Simulation summary

Se substituting for I (site 2 of 2) in I [Cmcm] (1 in 32) was studied in HSE06+D3(BJ), where its calculated widest gap near the Fermi level equals 1.229 eV, its net spin moment of the cell equals 1 μB and its largest spin moment on one atom equals 0.369 μB. In the lab, undoped I (Cmce) shows a band gap of 1.3 eV.